Computed values

Task: estimate the GGA-PBEsol result for Sn4Se5S3 (space group Cm, No. 8) (+2% biaxial strain in the (010) plane, other dimensions held) (remark: doubtful: the gap is so narrow that the bands may be inverted).
Answer: harmonic mean of the directional hole effective masses 0.593 mₑ

Q: What does PBE+U give for TiSiO4 (space group Cc, No. 9) (remark: doubtful)?
A: The harmonic mean of the directional hole effective masses is 5.162 mₑ.

Q: What does GGA-PBE give for MgZnO2 (space group P4/mmm, No. 123) (+1% uniaxial strain along [100]) (remark: doubtful)?
A: The harmonic mean of the directional hole effective masses is 0.740 mₑ.

Task: estimate the DFT-LDA result for matlockite-type SrFCl (space group P4/nmm, No. 129).
Answer: harmonic mean of the directional hole effective masses 1.315 mₑ

Q: What does LDA+SOC give for LaInTe3 (space group P3m1, No. 156)?
A: The harmonic mean of the directional hole effective masses is 0.456 mₑ.

Q: What does GGA-PBE give for GaAlAsP (space group Pm, No. 6)?
A: The harmonic mean of the directional hole effective masses is 0.224 mₑ.

Task: estimate the GGA-PBE result for a 2D sheet of Bi2Se2Te.
Answer: harmonic mean of the directional hole effective masses 0.795 mₑ

Task: estimate the GGA-PBEsol result for SnSiO4 (space group P2, No. 3) (+1.5% uniaxial strain along [100]) (remark: doubtful).
Answer: harmonic mean of the directional hole effective masses 5.567 mₑ

Q: What does GGA-PBEsol give for NaLa2FeO6 (space group R-3, No. 148) (-1% biaxial strain in the (11-20) plane) (remark: doubtful)?
A: The harmonic mean of the directional hole effective masses is 1.204 mₑ.

Task: estimate the GGA-PBEsol result for CsRbCl2 (space group P-3m1, No. 164) (remark: doubtful).
Answer: harmonic mean of the directional hole effective masses 1.918 mₑ

Task: estimate the revTPSS result for monoclinic LiBO2 (-2.25% uniaxial strain along [001], other dimensions held).
Answer: harmonic mean of the directional hole effective masses 2.041 mₑ, ΔE vs. the undeformed cell 2.560 meV/atom and longitudinal stress in uniaxial tension (+) or compression (−) -1.380 GPa

Q: What does WC give for cubic NaNbO3 (remark: doubtful)?
A: The harmonic mean of the directional hole effective masses is 1.605 mₑ.

Task: estimate the DFT-LDA result for AgLi3H8N4 (space group I-4, No. 82) (remark: doubtful).
Answer: harmonic mean of the directional hole effective masses 2.507 mₑ

Q: What does DFT-LDA give for CaMg2Bi2 (space group P-3m1, No. 164) (+1.5% uniaxial strain along [0001])?
A: The harmonic mean of the directional hole effective masses is 0.122 mₑ, the ΔE vs. the undeformed cell is 1.097 meV/atom and the longitudinal stress in uniaxial tension (+) or compression (−) is 0.879 GPa.
Measurements on unstrained CaMg2Bi2 (P-3m1) find a hole mass of 0.46 m_e (single crystal, density-of-states mass from room-temperature Seebeck and Hall data).

Q: What does DFT-LDA give for HfZrGe2O8 (space group P2, No. 3) (remark: doubtful)?
A: The harmonic mean of the directional hole effective masses is 2.474 mₑ.

Q: What does GGA-PBE give for rhombohedral BiFeO3 (space group R3c, No. 161) (at 10 GPa)?
A: The harmonic mean of the directional hole effective masses is 3.099 mₑ and the maximum spin magnetic moment on a single atom is 3.614 Bohr magnetons.
As measured, BiFeO3 (R3c) at ambient pressure has an ordered moment of 3.75 μB (for Fe).